TiO2 (space group #1) by PET-MAD-S 1.6 (machine-learned potential) -> V/N 25.2 Å3/atom; vs expt.: TiO2 (P42/mnm): volume = 10.40 Å³/atom (diffraction)
Rb2LiRhCl6 (space group #164) by PBEsol -> computed E_gap 1.64 eV
ζ′-Ag2Ga by PBEsol (remark: doubtful) -> DOS near EF (about ±0.2 eV) 0.298 states/eV per atom
Hf2SSe3 (space group #156) by rev-vdW-DF2 -> hole conductivity effective mass (directional harmonic mean) 0.251 m0